According to GFN1-xTB (tight binding), TiCo2NiSi5 (space group P3m1, #156) (-0.8% uniaxial strain parallel to [11-20]) has a volume of 14.0 Å^3/atom.
According to r2SCAN+rVV10, In2CuAu3Sn3 (space group P3m1, #156) has a volume of 22.5 Å^3/atom.
According to r²SCAN, Cd2Zr3O8 (space group C2/m, #12) has a volume of 14.3 Å^3/atom.
At the LDA level, ZrSi3 (space group Pm-3m, #221) shows a volume of 15.1 Å^3/atom.
According to CAM-B3LYP+SOC, CsLuTe2 (space group P63/mmc, #194) has a volume of 39.3 Å^3/atom.
According to SCAN, wurtzite indium(III) antimonide (-1.2% uniaxial strain parallel to [0001]) has a volume of 34.4 Å^3/atom. Experimentally, unstrained InSb (F-43m) has a volume of 33.85 Å³/atom (diffraction).
According to r²SCAN, FeNb2Ga2 (space group P4/mbm) has a volume of 15.7 Å^3/atom.
At the GAM level, SrV10O15 (space group Cmce, #64) (+3% uniaxial strain parallel to [010]) (remark: doubtful) shows a volume of 11.3 Å^3/atom. As measured, unstrained SrV10O15 (Cmce) has a volume of 10.29 Å³/atom (diffraction).
According to MACE-MPA-0 (machine-learned potential), La8O8Te3S (space group P4/mmm, #123) has a volume of 21.7 Å^3/atom.
According to r²SCAN, Ag3CuSe2 (space group R32, #155) has a volume of 21.2 Å^3/atom.
At the r2SCAN+SOC level, PuRh3 (space group Pm-3m, #221) (biaxially strained by +3.6% in the (111) plane) shows a volume of 16.3 Å^3/atom. Experimentally, unstrained PuRh3 (Pm-3m) has a volume of 16.51 Å³/atom (diffraction).
At the r²SCAN level, ordered Ba0.5Sr1.5Cd2Bi2S (space group Amm2, #38) (external pressure of 1.5 GPa) shows a volume of 31.1 Å^3/atom.
According to MACE-MPA-0 (machine-learned potential), ScHfCu4Ga2 (space group P4/mmm, #123) has a volume of 15.3 Å^3/atom.
According to r²SCAN, PtAg7 (space group Fm-3m, #225) has a volume of 16.9 Å^3/atom.
At the SevenNet-0 (machine-learned potential) level, Rh2Ni12CuAg (space group Cmmm, #65) shows a volume of 11.8 Å^3/atom.
According to EAM (force field), Co2Pt2Ni3 (space group Cm, #8) has a volume of 11.8 Å^3/atom.